A 2D form of monoclinic In2Te3 (#12) (2 ML) was studied in HSE06+D3, where its calculated band gap equals 1.40 eV. Measurements on bulk In2Te3 (F-43m) find a band gap of 1.04 eV (298 K, indirect). Within HSE12s, the (110) surface of Hf2VC3 (I4/mmm) (9.0 Å film) is found to have a calculated band gap of 0.00 eV. Within HISS, the (010) surface of In4GaPAs4 (Cm) (4.2 Å film) is found to have a calculated band gap of 2.44 eV. Within DFT-PBEsol, tetragonal TaRu3Si2 (#123) is found to have a calculated band gap of 0.00 eV. Within HSE06+D3, a 2D form of monoclinic Ga2Te5 (#12) (2 ML) is found to have a calculated band gap of 1.26 eV. When Ga2Te5 (I4/m) is measured, the smallest direct gap is 1.36 eV (film, optical absorption corrected for scattering). Within hybrid DFT (HSE06), a (0001)-oriented surface of trigonal Ti6Ta2Mo (#147) (film 11.2 angstroms in thickness) is found to have a calculated band gap of 0.00 eV. Within HSE12s, a (11-20)-oriented surface of trigonal SrAu2Ga2Sn (#164) (film 4.5 angstroms in thickness) is found to have a calculated band gap of 0.00 eV. orthorhombic Mg8Sb3AsN2 (#38) was studied in r²SCAN+D4, where its calculated band gap equals 0.00 eV. Within HISS, monoclinic Ba2InTe4 (#11) is found to have a calculated band gap of 0.00 eV. The (010) surface of InAl4As3Sb2 (Imm2) (8.4 Å film) was studied in HSE12s, where its calculated band gap equals 1.33 eV. Within hybrid DFT (HSE06), trigonal SrLaIr2Ga2 (#164) is found to have a calculated band gap of 0.00 eV. Within HSEsol, monoclinic CuB2C8N8 (#12) is found to have a calculated band gap of 4.67 eV. Within HSE12, a 2D form of orthorhombic HBiSe2O6 (#36) (1 ML) is found to have a calculated band gap of 5.35 eV. A (101)-oriented surface of tetragonal La2PdO2 (#139) (film 11.3 angstroms in thickness) was studied in r²SCAN+D3(BJ)-ATM (remark: doubtful: the gap is so narrow that the bands may be crossed or inverted), where its calculated band gap equals 0.07 eV. Within DFT (r2SCAN), a (110)-oriented surface of tetragonal Zr2AuAg (#99) (film 4.9 angstroms in thickness) is found to have a calculated band gap of 0.00 eV. A (311)-oriented surface of cubic Fe3Ge (#221) (film 4.3 angstroms in thickness) was studied in hybrid DFT (HSE06), where its calculated band gap equals 0.00 eV. A (010)-oriented surface of orthorhombic MgCdS2 (#26) (film 7.0 angstroms in thickness) was studied in HISS, where its calculated band gap equals 3.95 eV. Within hybrid DFT (HSE06), rhombohedral Rb2K2CdP2 (#166) is found to have a calculated band gap of 1.30 eV. KRbSe2O8F2 (P1) was studied in DFT (LDA), where its calculated band gap equals 2.83 eV. A (0001)-oriented surface of rhombohedral Ta2W5 (#166) (film 12.9 angstroms in thickness) was studied in DFT-PBEsol, where its calculated band gap equals 0.00 eV. Within hybrid DFT (HSE06), a (100)-oriented surface of tetragonal Cs2CuAuCl2Br4 (#139) (film 11.2 angstroms in thickness) is found to have a calculated band gap of 1.49 eV. Within hybrid DFT (HSE06), a (001)-oriented surface of orthorhombic CaMgGe (#62) (film 8.3 angstroms in thickness) is found to have a calculated band gap of 0.32 eV. The (100) surface of Ta4AlSi (I422) (9.3 Å film) was studied in r²SCAN+SOC, where its calculated band gap equals 0.00 eV. Within DFT (LDA), a (0001)-oriented surface of trigonal Ti6Sn2O (#164) (film 18.9 angstroms in thickness) is found to have a calculated band gap of 0.00 eV.